formula	space group	case	method	result	experiment
monoclinic Sc5AlN6	P2/m	C_N (site 2 of 4), 1 in 12	DFT-r2SCAN	a 5.460 Å; lattice parameter b 3.148 Å; c-axis length 7.736 Å; average bond length at the dopant site (6 nearest neighbors) 2.259 Å; atomic volume change ΔΩ/Ω0 1.025 %	-
tetragonal MgSc2S4 (magnesium scandium sulfide)	I4_1/amd	-	DFT-PBEsol	a 7.487 Å; c-axis length 10.58 Å	-
shandite Co3Sn2S2	-	Sb_Sn (8-fold site), 25% Sb	DFT-PBE	a 5.410 Å; c-axis length 13.10 Å; average bond length at the dopant site (8 nearest neighbors) 2.748 Å; atomic volume change ΔΩ/Ω0 0.346 %	-
B20 ruthenium monosilicide	-	-	DFT-PBE	a 4.736 Å; density 8.076 g/cm³; mean nearest-neighbour distance 2.392 Å; shortest nearest-neighbor distance 2.392 Å	a = 4.703 Å (FeSi type), density = 8.3 g/cm³ (cubic, T^4)
MoSeTe	P-3m1	As substituting for Se, 1 in 8	rev-vdW-DF2	a 3.429 Å; c-axis length 13.38 Å; average bond length at the dopant site (3 nearest neighbors) 2.537 Å; atomic volume change ΔΩ/Ω0 -0.752 %	-
rhombohedral LuOF (lutetium oxide fluoride)	R-3m	-	DFT-r2SCAN	a 3.733 Å; c-axis length 18.60 Å; density 9.316 g/cm³; mean nearest-neighbour distance 2.274 Å; shortest nearest-neighbor distance 2.221 Å	a = 3.718, c = 18.52 Å (rhombohedral, hexagonal axes)
monoclinic TiSn3Se8	C2/m	-	PBE+D3(BJ)	a 24.23 Å; lattice parameter b 3.769 Å; c-axis length 6.637 Å; conventional unit cell angle β 105.9 deg	-
β-ruthenium tetraphosphide	-	-	DFT-PBEsol	a 4.696 Å; lattice parameter b 7.130 Å; c-axis length 7.507 Å	a = 4.713 Å (diffraction, on the paper's own axes)
trigonal GeSi8C3	P3m1	P_C (site 3 of 3), 1 in 9	DFT-PBEsol	a 3.457 Å; c-axis length 17.75 Å; average bond length at the dopant site (4 nearest neighbors) 2.333 Å; atomic volume change ΔΩ/Ω0 4.058 %	-
trigonal TaNbN	P31m	-	DFT-PBE	a 5.314 Å; c-axis length 4.973 Å	-
trigonal Hf2ZrS3Se3	P3m1	Y_Zr, 1 in 4	PBE+D3(BJ)	a 3.686 Å; c-axis length 17.64 Å; average bond length at the dopant site (6 nearest neighbors) 2.719 Å; atomic volume change ΔΩ/Ω0 0.238 %	-
tetragonal Cu2HgSiSe4	I-4	B_Si, 1 in 4	DFT-PBEsol	a 5.564 Å; c-axis length 11.24 Å; average bond length at the dopant site (4 nearest neighbors) 2.096 Å; atomic volume change ΔΩ/Ω0 -2.549 %	-
rhombohedral MgSiTe3	R3m	Bi_Si, 1 in 7	rVV10	a 4.058 Å; c-axis length 30.56 Å; average bond length at the dopant site (6 nearest neighbors) 3.126 Å; atomic volume change ΔΩ/Ω0 1.985 %	-
MgZnO2	Pmmn	-	DFT-PBE	a 3.039 Å; lattice parameter b 4.291 Å; c-axis length 12.15 Å; density 5.103 g/cm³; mean nearest-neighbour distance 2.132 Å; shortest nearest-neighbor distance 2.118 Å	-
orthorhombic HfTaSi	Pnma	-	DFT-PBEsol	a 6.915 Å; lattice parameter b 3.571 Å; c-axis length 8.363 Å; density 12.46 g/cm³; mean nearest-neighbour distance 2.628 Å; shortest nearest-neighbor distance 2.577 Å	-
trigonal SnSi2Ge3	P3m1	-	DFT-PBEsol	a 4.055 Å; c-axis length 9.967 Å; density 4.595 g/cm³; mean nearest-neighbour distance 2.437 Å; d_min (non-H atoms only) 2.391 Å	-
orthorhombic Hg4STe3	Fmm2	-	DFT-PBEsol	a 9.009 Å; lattice parameter b 9.011 Å; c-axis length 12.66 Å; density 7.865 g/cm³; mean nearest-neighbour distance 2.668 Å; mean bond length at the S site for 4-fold coordination 2.579 Å	-
2H-copper(I) gallium oxide	P6_3/mmc	-	DFT-PBEsol	a 2.969 Å; c-axis length 11.42 Å	-
monoclinic Sn2Si3Ge5	Cm	P_Ge (site 2 of 5), 1 in 15	DFT-r2SCAN	a 7.112 Å; lattice parameter b 4.082 Å; c-axis length 16.77 Å; average bond length at the dopant site (4 nearest neighbors) 2.479 Å; atomic volume change ΔΩ/Ω0 -0.146 %	-
orthorhombic TiAl (titanium monoaluminide)	Pmmm	Zn_Ti (next to 5 Al and 7 Ti), 16.7% Zn	DFT-PBE	a 3.040 Å; lattice parameter b 3.832 Å; c-axis length 8.544 Å; average bond length at the dopant site (12 nearest neighbors) 2.870 Å; atomic volume change ΔΩ/Ω0 -1.175 %	-
orthorhombic ZrNBr (zirconium nitride bromide)	Pmmn	-	r²SCAN+D3(BJ)	a 3.611 Å; lattice parameter b 4.104 Å; c-axis length 8.701 Å	a = 4.116, b = 3.581, c = 8.701 Å (on the paper's own axes)
tetragonal Au2InSn2Sb	P-4m2	-	DFT-PBEsol	a 4.703 Å; c-axis length 6.688 Å	-
Ga2ScN3	P63mc	Cd substituting for Ga (site 1 of 2), 6.25% Cd	DFT-PBE	a 3.329 Å; c-axis length 16.13 Å; average bond length at the dopant site (4 nearest neighbors) 2.210 Å; atomic volume change ΔΩ/Ω0 1.466 %	-
monoclinic In3Ga2Te3Se2	C2/m	Br_Se, 16.7% Br	DFT-PBE	a 13.52 Å; lattice parameter b 6.049 Å; c-axis length 9.551 Å; average bond length at the dopant site (6 nearest neighbors) 3.186 Å; atomic volume change ΔΩ/Ω0 2.261 %	-